Computed values

Compound & Space group & Case & Functional & Remark & Result & experiment \\
\hline
beta-trisilicon tetranitride & - & uniaxially strained by -1% along [1$\bar{1}$00] & GFN1-xTB (tight binding) & - & hole effective mass (harmonic mean over directions) 1.656 m0; energy relative to the unstrained structure 0.812 meV/atom; uniaxial stress σ (positive in tension) -2.284 GPa & - \\
ScBN$_{2}$ & R3m, rhombohedral & - & rev-vdW-DF2 & - & volume per atom 10.0 Å^3/atom & - \\
Cr$_{3}$NbTa$_{4}$C$_{4}$ & Pm, monoclinic & - & DFT (PBEsol) & - & formation enthalpy -0.38 eV atom⁻¹ & - \\
zincblende gallium mononitride & - & ε = +2.25% along [001], all other strain components zero & GFN1-xTB (tight binding) & - & energy relative to the unstrained structure 2.963 meV/atom; uniaxial stress σ (positive in tension) 3.214 GPa & - \\
h-boron nitride & P6$_{3}$/mmc, hexagonal & - & optB88-vdW & - & volume per atom 8.8 Å^3/atom & volume 9.04 Å³/atom (diffraction) \\
laitakarite (Bi$_{4}$Se$_{3}$) & - & - & PET-OMat-S+D3(BJ) (machine-learned potential) & - & volume per atom 29.9 Å^3/atom & volume 30.08 Å³/atom (diffraction) \\
NbTaNaKO$_{6}$ & Pmmm, orthorhombic & - & vdW-DF & doubtful & hole effective mass (harmonic mean over directions) 1.782 m0 & - \\
tricesium bismuthide & P6$_{3}$/mmc, hexagonal & - & r2SCAN meta-GGA & - & density 4.592 g/cc; mean nearest-neighbor separation 3.960 Å; lattice constant a 8.838 Å; length of lattice vector c 6.497 Å; mean bond length between the Bi site and its 6 nearest neighbours 3.971 Å & Cs3Bi (cubic, Fd-3m): density 5.01 g/cm³ (calculated (X-ray) density) \\
AlBNAs & Pmm2, orthorhombic & - & DFT (PBE) & - & formation enthalpy -0.22 eV atom⁻¹ & - \\
Co$_{4}$B$_{3}$ & C2/c, monoclinic & uniaxially strained by +0.5% along [100] & DFT (PBEsol) & - & longest Co–neighbour distance in the first coordination sphere 2.230 Å; mean strain normal to the load axis -0.182 % & - \\
HfTi$_{3}$CN$_{3}$ & R3m, rhombohedral & - & PET-OMAD-S (machine-learned potential) & - & bulk elastic modulus 250 GPa & - \\
FePdAs2Se2 & P21 & +4.5% shear strain between [100] and [010] & DFT (PBEsol) & - & energy relative to the unstrained structure 7.303 meV/atom; shear component of the stress tensor 3.105 GPa & - \\
L12 Pt3Fe & Pm-3m & - & revPBE & - & formation enthalpy -0.21 eV atom⁻¹ & formation enthalpy -82.78 kJ/mol (high-temperature direct synthesis calorimetry) \\
titanium orthosilicate & F$\bar{4}$3m, cubic & - & WC & - & effective mass of electrons 3.66 m0 & - \\
NiAsTe & Immm, orthorhombic & - & DFT (PBEsol) & - & density of states within about 0.2 eV of the Fermi energy 0.588 states/eV per atom & - \\
Bi$_{3}$SbTe$_{6}$ & - & 2D slab & HSE06 hybrid DFT & - & ionisation energy 5.53 eV & - \\